{"compound": "ordered ZrI₁.₅Br₀.₅", "space_group": "No. 31", "method": "HSE06", "theoretical least direct gap [eV]": 0.84, "theoretical band gap with spin-orbit coupling [eV]": 0.77}
{"compound": "As₂TeS₂", "space_group": "No. 8", "method": "HSE06", "theoretical least direct gap [eV]": 1.46, "theoretical band gap with spin-orbit coupling [eV]": 0.88}
{"compound": "RbK₂LiGe₂Si₂", "space_group": "No. 62", "method": "HSE06", "theoretical least direct gap [eV]": 1.88, "theoretical band gap with spin-orbit coupling [eV]": 1.86}
{"compound": "aluminium sulphide", "space_group": "No. 122", "method": "HSE06", "theoretical least direct gap [eV]": 4.80, "expt.": "Al2S3 (α, P61): band gap = 4.1 eV (300 K)"}
{"compound": "IrO(AsO4)", "space_group": "P212121", "method": "r2SCAN+rVV10", "theoretical least direct gap [eV]": 0.27}
{"compound": "YCoHfN₃", "space_group": "No. 160", "method": "r2SCANh", "theoretical least direct gap [eV]": 1.54, "density [g/cm³]": 8.08}
{"compound": "Cs₂CuInCl₆", "space_group": "No. 139", "method": "HSEsol", "theoretical least direct gap [eV]": 2.14, "density [g/cm³]": 4.02}
{"compound": "Cd₂BeO₃", "space_group": "No. 15", "method": "r2SCAN", "theoretical least direct gap [eV]": 1.37}
{"compound": "ordered Mg₀.₇₅Cd₀.₂₅Te", "space_group": "No. 215", "method": "HSE06", "theoretical least direct gap [eV]": 2.76, "theoretical band gap with spin-orbit coupling [eV]": 2.47, "expt.": "Mg0.75Cd0.25Te (alloy, F-43m): band gap = 2.8 eV (film)"}
{"compound": "BeAl₂Ge₂As₄", "space_group": "No. 7", "method": "r2SCAN+rVV10", "theoretical least direct gap [eV]": 1.18}
{"compound": "HP-bismuth trioxide", "method": "r2SCAN", "theoretical least direct gap [eV]": 2.11, "expt.": "Bi2O3 (β, tetragonal, P-421c): band gap = 2.58 eV"}
{"compound": "Ca₃AgRuO₆", "space_group": "No. 167", "method": "HSE06", "theoretical least direct gap [eV]": 2.29}
{"compound": "Mg3B2N4", "space_group": "P-6", "method": "r2SCAN", "theoretical least direct gap [eV]": 0.55}
{"compound": "ordered Mg₀.₂₅Zn₀.₇₅S", "space_group": "No. 5", "method": "HSE06", "theoretical least direct gap [eV]": 3.20, "expt.": "Mg0.25Zn0.75S (alloy, P63mc): band gap = 3.95 eV (film, 300 K, optical transmission)"}
{"compound": "Pb₂ScOsO₆", "space_group": "No. 12", "method": "HSE06", "theoretical least direct gap [eV]": 2.13, "density [g/cm³]": 9.57, "energy above competing phases [meV/atom]": 2}
{"compound": "BiInWSe₅", "space_group": "No. 1", "method": "r2SCAN+rVV10", "theoretical least direct gap [eV]": 0.59}